- PbCu2BeS4 (space group I-42m): PBEsol cell volume per atom 18.6 Å³ per atom
- MgNi8 (space group I4/mmm): HSE06 cell volume per atom 11.7 Å³ per atom
- 1T-TiTe2 (space group P-3m1), -0.5% uniaxial strain along [11-20]: HSE06+D3(BJ) cell volume per atom 24.4 Å³ per atom [experiment: unstrained TiTe2 (P-3m1): volume = 26.76 Å³/atom (diffraction)]
- B2Br3I3 (space group P-6), at 3 GPa: PBEsol+D3(BJ) cell volume per atom 26.4 Å³ per atom
- TiCo2Mo (space group I4/mmm), at 2.5 GPa: r2SCAN cell volume per atom 12.6 Å³ per atom
- GaIn2N3 (space group P-4m2): r2SCAN cell volume per atom 14.1 Å³ per atom
- Ge2Zn2STe3 (space group P4/mmm): vdW-DF2 cell volume per atom 28.2 Å³ per atom
- PdRb2H6 (space group Fm-3m), +0.5% biaxial strain in the (001) plane: HSE06 cell volume per atom 17.7 Å³ per atom
- chalcopyrite copper aluminum selenide, +1.5% biaxial strain in the (100) plane: HSE06 cell volume per atom 22.1 Å³ per atom [experiment: unstrained CuAlSe2 (I-42d): volume = 21.54 Å³/atom (diffraction)]
- xenon (space group Fm-3m), at 4.5 GPa: rVV10 cell volume per atom 40.6 Å³ per atom
- AuAgNa2Se2 (space group P-6m2): PET-OMat-S (machine-learned potential) cell volume per atom 23.7 Å³ per atom
- In5Au3Ag3Pd (space group P3m1): HSE06 cell volume per atom 21.9 Å³ per atom
- ordered CdS0.5Se0.5 (space group R3m): rVV10 cell volume per atom 22.9 Å³ per atom
- Y3CuAg2Al3 (space group P-62m): r2SCAN cell volume per atom 20.5 Å³ per atom
- carborundum (space group P3m1): PET-OMat-S (machine-learned potential) cell volume per atom 10.9 Å³ per atom [experiment: SiC (R3m): volume = 10.33 Å³/atom (diffraction)]
- TaNb3W2Mo6 (space group Immm): r2SCAN cell volume per atom 16.4 Å³ per atom
- ZnPb3Se4 (space group P-43m): GFN1-xTB (tight binding) cell volume per atom 33.7 Å³ per atom
- Cr3Mo3W6C7N5 (space group P1), +0.5% biaxial strain in the (001) plane: HSE06 cell volume per atom 9.6 Å³ per atom
- V15Fe (space group Cmmm), at 8 GPa: PET-MAD-S 1.6 (machine-learned potential) cell volume per atom 12.5 Å³ per atom
- Ni3IrGe2Si2 (space group Pm), +1.2% uniaxial strain along [001]: r2SCAN cell volume per atom 13.3 Å³ per atom
- In2Au (space group Fm-3m), +1.5% uniaxial strain along [111]: PET-MAD-S 1.6 (machine-learned potential) cell volume per atom 23.8 Å³ per atom [experiment: unstrained In2Au (Fm-3m): volume = 22.91 Å³/atom (diffraction)]
- AuCs5AsP (space group R3m): PBEsol cell volume per atom 37.4 Å³ per atom
- Pd3SeS5 (space group R3): r2SCAN+D3(BJ) cell volume per atom 17.8 Å³ per atom
- Pd5Pt4 (space group I4/mmm), at 4 GPa: PET-MAD-S 1.6 (machine-learned potential) cell volume per atom 15.0 Å³ per atom